Simulation summary

rhombohedral perovskite KNbO₃, uniaxial strain ε = -0.5% along [0001]
functional: GGA-PBE
mean atomic volume: 13.3 Å³/atom
lab value: unstrained KNbO3 (P4mm): volume = 12.98 Å³/atom (diffraction)